tetragonal dimanganese antimonide (Mn$_{2}$Sb) in P4/nmm, +4.5% shear strain between [001] and [110] | PBEsol (remark: not the ground state) | net magnetization 1.67 μ_B/atom; vs measured: Mn2Sb (P4/nmm): net moment = 0.58 μB/atom (roughly, on a bulk sample)
orthorhombic Ni-Au compound Ni$_{3}$Au in Cmmm, on the lattice of Ni3Cu | LDA | net magnetization 0.27 μ_B/atom; vs measured: unstrained Ni0.75Au0.25 (alloy, Fm-3m): saturation moment per atom = 0.32 μB (quenched solid solution, from saturation magnetisation extrapolated to 0 K)
C14 ScFe$_{2}$ in P6$_{3}$/mmc, -1% biaxial strain in the (10-10) plane | PBEsol | net magnetization 0.77 μ_B/atom; vs measured: unstrained ScFe2 (P63/mmc): net moment = 0.967 μB/atom (at 4.2 K, by magnetometry)
ZnNi3O4 in R-3m, +2% biaxial strain in the (0001) plane | PBEsol+U | net magnetization 0.00 μ_B/atom
triclinic Ag$_{2}$Cr$_{5}$Ge$_{4}$O$_{14}$ in P1 | PBE+U | net magnetization 0.16 μ_B/atom
rhombohedral nickel zinc titanium oxide NiZnTi$_{2}$O$_{6}$ in R3 | PW91 | net magnetization 0.20 μ_B/atom
B2 MnRh | PBEsol | net magnetization 2.03 μ_B/atom
tetragonal Fe-Co-Pt compound Fe$_{2}$Co$_{3}$Pt$_{3}$ in P$\bar{4}$m2 | RPBE | net magnetization 1.53 μ_B/atom
tetragonal ordered Ta$_{2}$Mo$_{0.5}$W$_{0.5}$Co in P4/mmm, +2.25% biaxial strain in the (110) plane | WC | net magnetization 0.26 μ_B/atom
hexagonal Co-Pd compound CoPd in P$\bar{6}$m2 | PBE | net magnetization 1.10 μ_B/atom; vs measured: CoPd (alloy, Fm-3m): saturation moment per atom = 1.165 μB (magnetic induction)
MnZnO2 in P3m1 | revPBE (remark: not the ground state) | net magnetization 1.24 μ_B/atom
orthorhombic Mn-Co-Pd-Ni compound MnCoPdNi in Pmm2, +2.25% biaxial strain in the (100) plane, other dimensions held | PBEsol | net magnetization 1.58 μ_B/atom